Calculated properties

| Compound | Space group | System | Theory | Remark | Result | measured |
|---|---|---|---|---|---|---|
| WSSe | Cm | - | r2SCAN+rVV10 | - | calculated energy band gap 1.13 eV | WSSe (P3m1): optical gap 1.89 eV (film, 1 layer, 4 K, reflectance contrast and photoluminescence) |
| LiYAuGa | F4̄3m | - | r2SCAN | - | mean atomic volume 19.6 Å^3/atom | - |
| K₂CdThTe₄ | P2/m | - | r2SCAN | - | formation energy per atom -1.20 eV per atom | - |
| Al₂GeSe | I4̄2d | +3% biaxial (001) strain at constant perpendicular cell length | PBEsol | - | calculated minimum direct band gap 1.035 eV | - |
| YCd2AsO6 | R3 | - | HISS | without LO-TO splitting | highest Γ-point phonon frequency 790 cm⁻¹ | - |
| PtGaSi | P4/nmm | - | PBEsol | - | electron-phonon resistivity at 300 K 16.1 micro-ohm cm | - |
| Na₃TeF | Pm3̄m | - | LDA | - | mean atomic volume 19.0 Å^3/atom | - |
| PdPtSn₂S₈ | P1̄ | - | HSE06+D3(BJ) | - | conduction-band effective mass 0.55 mₑ | - |
| In2AlGaSe4 | Cm | - | HSE06 | - | mean Al–neighbor distance (4 nearest neighbors) 2.402 Å; mean Ga–neighbor distance (4 nearest neighbors) 2.425 Å | - |
| Zr₅In₃ | Cmmm | - | HSE06 | - | N(E) within ~0.2 eV of EF 0.614 states/eV per atom | - |
| HgBe₃S₂Se₂ | Pmm2 | -0.8% isotropic strain within the (001) plane | MACE-MPA-0 (machine-learned potential) | - | E_strain 0.768 meV/atom; average in-plane stress (σxx + σyy)/2 (tensile > 0) -0.828 GPa | - |
| Mo₂Pd₅Ir | Amm2 | - | r2SCAN | - | N(E) within ~0.2 eV of EF 0.725 states/eV per atom | - |
| Zn₂CdS₂Se | P3m1 | - | N12 | - | N(E) within ~0.2 eV of EF 0.133 states/eV per atom | - |
| Al₄NSb₃ | I4̄2m | under uniaxial strain of +1.5% in the [110] direction | r2SCAN | - | ⟨ε⊥⟩ -0.410 % | - |
| LaPd₄Ag₂ | I4/mmm | - | HSEsol+SOC | - | calculated energy band gap 0.00 eV | - |
| ZrAgGa₂ | P4/mmm | - | r2SCAN+SOC | - | calculated energy band gap 0.00 eV | - |